Within hybrid DFT (HSE06), orthorhombic PbTi3O8 in Cmmm is found to have a theoretical widest gap in the density of states around EF of 2.494 eV and a theoretical energy of the lowest unoccupied state relative to the highest occupied state of 2.494 eV.
An oxygen substitutional on nitrogen (O_N) (site 1 of 8) in monoclinic GeSi5N8 in Pm (site fraction 1/16) was studied in PBEsol+D3(BJ), where its theoretical widest gap in the density of states around EF equals 1.995 eV and its theoretical energy of the lowest unoccupied state relative to the highest occupied state equals 0.204 eV.
Within DFT (PBEsol), a neutral tellurium-site vacancy (V_Te) in hexagonal CdTe (36 atoms per supercell) is found to have a theoretical widest gap in the density of states around EF of 0.973 eV and a theoretical energy of the lowest unoccupied state relative to the highest occupied state of 0.973 eV. As measured, CdTe (P63mc) has a band gap of 1.47 eV (film, UV-Vis absorption).
Neutral antisite chlorine on the bromine sublattice (Cl_Br) in orthorhombic Cs2Rb2Cl3Br in Pmm2 (biaxially strained by +0.8% in the (100) plane (tetragonal {110}), cell of 32 atoms) was studied in DFT (r2SCAN), where its theoretical widest gap in the density of states around EF equals 5.289 eV and its theoretical energy of the lowest unoccupied state relative to the highest occupied state equals 5.289 eV.
tetragonal ZrO2 in P42/nmc (ε_biaxial = -0.5%, strain plane (001)) was studied in TASK, where its theoretical widest gap in the density of states around EF equals 5.244 eV and its theoretical energy of the lowest unoccupied state relative to the highest occupied state equals 5.244 eV. As measured, unstrained ZrO2 (tetragonal, P42/nmc) has a band gap of 5.8 eV.
Within hybrid DFT (HSE06), tetragonal Li2CaSiO4 in I-42m is found to have a theoretical widest gap in the density of states around EF of 7.228 eV and a theoretical energy of the lowest unoccupied state relative to the highest occupied state of 7.228 eV.
rhombohedral K2ClBr in R-3m was studied in r²SCANh, where its theoretical widest gap in the density of states around EF equals 6.203 eV and its theoretical energy of the lowest unoccupied state relative to the highest occupied state equals 6.203 eV.
monoclinic LuScSi2O7 in C2 was studied in HSEsol, where its theoretical widest gap in the density of states around EF equals 6.540 eV and its theoretical energy of the lowest unoccupied state relative to the highest occupied state equals 6.540 eV.
A neutral nitrogen-site vacancy (V_N) (next to 1 B) in rhombohedral AlBN2 in R3m (28 atoms per supercell) was studied in DFT-LDA, where its theoretical widest gap in the density of states around EF equals 2.034 eV and its theoretical energy of the lowest unoccupied state relative to the highest occupied state equals 0.126 eV.
rhombohedral KPd2O3 in R-3m was studied in r²SCAN+rVV10, where its theoretical widest gap in the density of states around EF equals 0.640 eV and its theoretical energy of the lowest unoccupied state relative to the highest occupied state equals 0.640 eV.
W2Mo2SSe7 in Cm was studied in rev-vdW-DF2, where its theoretical widest gap in the density of states around EF equals 0.755 eV and its theoretical energy of the lowest unoccupied state relative to the highest occupied state equals 0.755 eV.
Within DFT (r2SCAN), monoclinic HfTiS4 in Pc is found to have a theoretical widest gap in the density of states around EF of 0.595 eV and a theoretical energy of the lowest unoccupied state relative to the highest occupied state of 0.595 eV.
A carbon substitutional on nitrogen (C_N) (site 1 of 2) in β-Ge3N4 in P63/m (site fraction 1/16) was studied in HSE06@PBE (remark: doubtful), where its theoretical widest gap in the density of states around EF equals 1.800 eV.
Within DFT (r2SCAN), a tin substitutional on phosphorus (Sn_P) (site 4 of 7) in rhombohedral Ga3Al4P7 in R3m (with 3.57% tin) (remark: doubtful: the moment doesn't fit the electron count, so bands are partly filled on this k-mesh) is found to have a theoretical widest gap in the density of states around EF of 0.576 eV and a theoretical energy of the lowest unoccupied state relative to the highest occupied state of 0.000 eV.
Within DFT (PBEsol), a neutral selenium-site vacancy (V_Se) in wurtzite ZnSe (+2% biaxial strain in the (0001) plane, 36-atom supercell) is found to have a theoretical widest gap in the density of states around EF of 1.181 eV and a theoretical energy of the lowest unoccupied state relative to the highest occupied state of 1.181 eV. Measurements on undoped ZnSe (wurtzite, P63mc) find a band gap of 2.8 eV (0 K, direct).
Within DFT (PBE), Re substituting for W in WSBr in F-43m (1 in 8) is found to have a theoretical widest gap in the density of states around EF of 0.443 eV and a theoretical energy of the lowest unoccupied state relative to the highest occupied state of 0.000 eV.
Within TPSS, an aluminum substitutional on germanium (Al_Ge) in tetragonal HfGeO4 in I41/a (with 25% aluminum) is found to have a theoretical widest gap in the density of states around EF of 4.030 eV and a theoretical energy of the lowest unoccupied state relative to the highest occupied state of 0.000 eV.
Within DFT (PBEsol), a neutral magnesium-site vacancy (V_Mg) (site 3 of 3) in monoclinic Mg5ZnO6 in C2/m (24 atoms per supercell) is found to have a theoretical widest gap in the density of states around EF of 3.419 eV and a theoretical energy of the lowest unoccupied state relative to the highest occupied state of 0.000 eV.
monoclinic GeSi3O8 in P2/m was studied in DFT-LDA, where its theoretical widest gap in the density of states around EF equals 3.292 eV and its theoretical energy of the lowest unoccupied state relative to the highest occupied state equals 3.292 eV.
A tantalum substitutional on tin (Ta_Sn) in monoclinic SnSiO4 in P21 (site fraction 1/4) was studied in vdW-DF-cx, where its theoretical widest gap in the density of states around EF equals 1.666 eV and its theoretical energy of the lowest unoccupied state relative to the highest occupied state equals 0.102 eV.
A neutral Se-on-S antisite in Zn4Se2TeS in I-42m (32-atom cell) was studied in HSEsol, where its theoretical widest gap in the density of states around EF equals 2.273 eV and its theoretical energy of the lowest unoccupied state relative to the highest occupied state equals 2.273 eV.
Within WC, a phosphorus substitutional on oxygen (P_O) (site 2 of 4) in orthorhombic HfZrTi2O8 in Cmm2 (with 12.5% phosphorus) is found to have a theoretical widest gap in the density of states around EF of 0.568 eV and a theoretical energy of the lowest unoccupied state relative to the highest occupied state of 0.000 eV.
monoclinic TaSbO5 in Pm was studied in DFT (PBEsol), where its theoretical widest gap in the density of states around EF equals 1.331 eV and its theoretical energy of the lowest unoccupied state relative to the highest occupied state equals 1.331 eV.
Within PBE+D3(BJ), a neutral magnesium-site vacancy (V_Mg) in trigonal MgPbI4 in P-3m1 (24 atoms per supercell) (remark: doubtful: the moment doesn't fit the electron count, so bands are partly filled on this k-mesh) is found to have a theoretical widest gap in the density of states around EF of 2.302 eV and a theoretical energy of the lowest unoccupied state relative to the highest occupied state of 0.000 eV.